First-principles data

Q: What does HSE06 give for HfTeS4 (C2/m, no. 12)?
A: The calculated energy band gap is 1.42 eV.

Task: estimate the HSE06 result for TaFeRuIr (Pmmm, no. 47).
Answer: calculated energy band gap 0.00 eV

Q: What does r²SCAN give for LaNi4CuGa2 (R-3m, no. 166)?
A: The calculated energy band gap is 0.00 eV.

Task: estimate the HSE06 result for Ga5P3Te2S (Pmm2, no. 25).
Answer: calculated energy band gap 1.66 eV

Task: estimate the r2SCAN+U+rVV10 result for RbKMnCl6 (P312, no. 149).
Answer: calculated energy band gap 1.38 eV

Task: estimate the HSE06 result for Rb2CaGeBr6 (Fm-3m).
Answer: calculated energy band gap 4.05 eV

Q: What does r²SCAN give for Sc2Cu4Zn5 (Fmmm)?
A: The calculated energy band gap is 0.00 eV.

Q: What does r²SCAN give for CaSn3O(PO4)3 (P21/m, no. 11)?
A: The calculated energy band gap is 0.00 eV.

Task: estimate the HSE06 result for CeInTe2 (R-3m, no. 166).
Answer: calculated energy band gap 0.61 eV

Q: What does HSE06 give for Na2CePmS4 (P2/m, no. 10) (remark: 4f levels left out)?
A: The calculated energy band gap is 2.79 eV.

Q: What does HSE06 give for Ba2UCmO6 (Fm-3m)?
A: The calculated energy band gap is 3.89 eV.

Task: estimate the HSE06 result for Hf2TiC3 (P-3m1, no. 164).
Answer: calculated energy band gap 0.00 eV

Task: estimate the HSE06 result for C22H24Cl2Cu2F2N4O12 (P-1, no. 2).
Answer: calculated energy band gap 3.15 eV

Task: estimate the r2SCAN+rVV10 result for KSnAsS5 (Pbam, no. 55).
Answer: calculated energy band gap 2.04 eV
In the lab, it shows an optical gap of 2.11 eV (at an unstated temperature, by diffuse reflectance, on a powder).

Task: estimate the r²SCAN result for Sr6Al2Sn (Immm, no. 71).
Answer: calculated energy band gap 0.00 eV

Q: What does r²SCAN give for Na3Li2Co3N3 (P-62m, no. 189)?
A: The calculated energy band gap is 0.10 eV.

Task: estimate the HSE06 result for NaTl2Cu2F6 (C2/m, no. 12).
Answer: calculated energy band gap 0.42 eV

Task: estimate the r²SCAN result for half-Heusler ThPtSn.
Answer: calculated energy band gap 0.87 eV

Q: What does HSE06 give for Ba4AsSe3 (Pm-3m, no. 221)?
A: The calculated energy band gap is 0.00 eV.

Task: estimate the HSE06 result for SrAgO2 (C2/m, no. 12).
Answer: calculated energy band gap 1.56 eV

Task: estimate the HSE06 result for Ba3Sb2 (tribarium diantimonide) (I-42d, no. 122).
Answer: calculated energy band gap 0.58 eV

Task: estimate the HSE06 result for SrGaMoO5 (C2/c, no. 15).
Answer: calculated energy band gap 1.46 eV

Q: What does HSE06 give for CoS6F2 (P-1)?
A: The calculated energy band gap is 2.38 eV.

Task: estimate the HSE06 result for Cs2PbCu2Cl6 (C2/m, no. 12).
Answer: calculated energy band gap 3.26 eV